{"compound": "C₂₄H₅₆BiI₉N₄", "space_group": "P1̄", "method": "HSE06", "calculated lowest direct bandgap [eV]": 2.897, "measured": "optical gap 1.58 eV (absorption onset)"}
{"compound": "Mg₃SnSi₂O₈", "space_group": "C2/m", "system": "+1% (100) biaxial strain", "method": "mTASK", "calculated lowest direct bandgap [eV]": 3.951}
{"compound": "Cu₂GeSe₂Te", "space_group": "Imm2", "method": "HSE06", "remark": "doubtful", "calculated lowest direct bandgap [eV]": 0.605}
{"compound": "Cd₄OS₃", "space_group": "Pmn2₁", "system": "[100] axis strained uniaxially by -1.5%", "method": "HSE06", "calculated lowest direct bandgap [eV]": 1.744, "E(ε) − E(0) [meV per atom]": 0.877, "uniaxial stress (tension positive) [GPa]": -0.803}
{"compound": "indium telluride (In₂Te₃)", "space_group": "Cmc2₁", "system": "-0.5% (001) biaxial strain", "method": "HSE06+D3", "calculated lowest direct bandgap [eV]": 0.994, "measured": "unstrained In2Te3 (F-43m): smallest direct gap 1.14 eV (298 K)"}
{"compound": "rhombohedral Ba₂BiTaO₆", "system": "applied [11̄00]–[0001] shear of +1.2%", "method": "mTASK", "calculated lowest direct bandgap [eV]": 3.545, "measured": "Ba2BiTaO6 (R-3): band gap 3.2 eV (film, 40 nm, optical absorption)"}
{"compound": "Ag₄In₄S₆TeSe", "space_group": "P1", "method": "PBEsol", "calculated lowest direct bandgap [eV]": 0.165}
{"compound": "magnesium lead chloride (Mg₂PbCl₆)", "space_group": "P3̄1m", "system": "+1.5% (0001) biaxial strain", "method": "HSE06", "calculated lowest direct bandgap [eV]": 5.255, "E(ε) − E(0) [meV per atom]": 2.066, "mean in-plane stress (negative in compression) [GPa]": 0.909}
{"compound": "indium aluminum phosphide (InAl₃P₄)", "space_group": "P4̄m2", "method": "GW (G0W0@PBE)", "calculated lowest direct bandgap [eV]": 2.233}
{"compound": "CH4", "space_group": "I-43m", "system": "at 0.5 GPa", "method": "HSE06+D3", "calculated lowest direct bandgap [eV]": 9.591}
{"compound": "BaCu2O2", "space_group": "I41/amd", "system": "+1.5% biaxial strain in the (110) plane", "method": "HSE06", "calculated lowest direct bandgap [eV]": 2.808, "E(ε) − E(0) [meV per atom]": 2.290, "mean in-plane stress (negative in compression) [GPa]": 1.586}
{"compound": "ScPO₄", "space_group": "P6₂22", "system": "constrained to the AlPO₄ lattice", "method": "PBEsol", "calculated lowest direct bandgap [eV]": 5.292}